At the r²SCAN+rVV10 level, orthorhombic K₂Be₂TeS₄ in Cccm, #66 shows a ΔH_f of -1.0 eV per atom.

At the r²SCAN level, tetragonal Hf₄Nb₃Pt in P4/mmm, #123 shows a volume per atom of 19 Å³ per atom.

At the r²SCAN level, tetragonal Th₂Ag in I4/mcm, #140 shows a superconducting gap variation over the Fermi surface (r2SCAN) of 23 %, a r2SCAN superconducting coherence length in the clean limit of 68 nm, a defect-free London length λ_L with the r2SCAN functional of 66 nm, an electron–phonon coupling constant times mean square phonon energy of 62 meV² and a logarithmic average phonon frequency ω_log in r2SCAN of 7.6 meV.

At the r²SCAN level, tetragonal MgNi₄O₅ in I4/m, #87 shows a calculated min. direct gap of 2.66 eV.

According to GGA-PBE, CoOsP6 in C2/m has a mass density of 5.82 g/cm^3, a signed distance to the hull of all other phases (positive above) of 86 meV/atom, an atomisation energy per atom of 4.71 eV per atom and a D(E_F) of 0.36 per eV per atom.

According to a symmetry test for polarity (on r²SCAN+rVV10's structure), orthorhombic Pb₃Ti₂O₇ in Pmmn, #59 has an ideal switching field of 0.0 MV/cm.

According to r²SCAN, monoclinic Na₂YInO₄ in C2/m, #12 has a mass density of 4.98 g/cm^3, a signed distance to the hull of all other phases (positive above) of 30 meV/atom and an atomisation energy per atom of 4.94 eV per atom.

At the r²SCAN level, tetragonal Na₂₃Ba₆B₃₀ in P4mm, #99 (remark: the magnetic order is undecided) shows a magnetization M of 0.0 μ_B/atom.

According to r²SCAN, from the Fermi surface, orthorhombic YNbCo₂Ge₂Si₂ in Immm, #71 has a ⟨ħω_p⟩ of 2.67 eV.

According to r²SCAN, for the best-conducting or the mean polarisation, orthorhombic LiCaAl in Pnma, #62 (remark: above a zero of ε1 at 0.44 eV that is too damped to count) has a lowest plasmon energy ħω_p (highest-conductivity or averaged polarization) of 11.13 eV.

According to r²SCAN, orthorhombic InAlN₂ in Pna2₁, #33 has a volume per atom of 13 Å³ per atom.

According to HSE, winstanleyite (titanium tellurite) (spin polarization neglected) has a volume per atom of 14 Å³ per atom. As measured, TiTe3O8 (Ia-3) has a volume of 13.71 Å³/atom (296 K, diffraction).

At the r²SCAN level, monoclinic molybdenum trioxide in Pm, #6 shows an ε_inf of 5.06. Experiment gives MoO3 (Pnma) an electronic permittivity of 5.7.

According to r²SCAN+D3, hexagonal Ar₃Hg in P6₃/mmc, #194 has a magnetization M of 0.0 μ_B/atom.

At the r²SCAN+rVV10 level, tetragonal CsNaTe in P4/nmm, #129 shows a magnetization M of 0.0 μ_B/atom.

At the r²SCAN+rVV10 level, tetragonal TiSnO₄ in I4̄m2, #119 shows a magnetization M of 0.0 μ_B/atom.